We ran the Hubbard-I limit (on PBEsol, with multiplets scaled to measurement) on CeCuAs2 (P4/nmm) and found that its valency of the f-element ion within the Hubbard-I approximation is 3 and its energy to transfer an electron from the valence band to the f shell (Hubbard-I) is 4.4 eV.
When the dimer configuration F-Si-CH2-Si(NH)-F with −1% applied strain is calculated with VASP (PBE, half hole), the N 1s core-level shift is -0.89 eV and the Si 2p binding energy shift of the left atom is 1.41 eV.
We ran VASP (PBEsol) on SnO grown at 300 °C (anion share 1) with Na at a doping level of 10^16.3 cm⁻³ (remark: an upper limit) and found that its base-10 logarithm of the compensating charge per cubic centimeter is 12.
We ran r²SCAN on Sc2SnC MAX phase and found that its crystal density is 5.02 g/cm³, its energy relative to the most stable decomposition products is -38 meV atom⁻¹, its cohesive energy (E_coh) is 5.52 eV per atom and its total density of states (TDOS) at E_F is 0.41 per eV per atom.
When the H3C–Si–O–Si(O)–NH2 surface dimer is calculated with r²SCAN ΔSCF with a full core hole, the Si 2p binding energy shift of the left atom is 1.20 eV and the right-atom Si 2p core level shift is 1.95 eV.
When KBiF4 (I4_1/amd) is calculated with r²SCAN, the formation energy from the elements is -2.77 eV per atom.
We ran HSE06+D3 on HgGa2SeS3 (P1) and found that its calculated smallest direct band-gap energy E_g,dir is 2.51 eV, its crystal density is 5.42 g/cm³ and its energy relative to the most stable decomposition products is 3 meV atom⁻¹.
We ran r²SCAN on Ba2SrH6 (P-62m) and found that its magnetic moment is 0.00 μ_B/atom.
When HF with O=C(O)C(F)(F)C(F)(F)F at 222 °C and 20000 Pa is calculated with B3LYP-D3(BJ) (remark: the pressure is the additive's, beside 1,000 Pa of HF), the helper TS energy on nitride is -0.48 eV and the additive-assisted transition-state energy on oxide is 0.25 eV.
We ran r²SCAN on ScCuSn (P6_3mc) and found that its mean atomic volume is 19.1 Å^3/atom.
When Zr2GeAs3 (Pmc21) is calculated with r²SCAN, the mean atomic volume is 19.0 Å^3/atom.
When MoSi2-type Hf2Cu (I4/mmm) is calculated with r²SCAN, the average surface energy of the equilibrium crystal shape is 2.04 J m⁻², the flatness of the Wulff construction is 1.11, the elongation of the Wulff shape is 1, the particle sphericity from the Wulff construction is 0.96 and the formation energy E_f of 5 nm NPs is 0.142 eV per atom.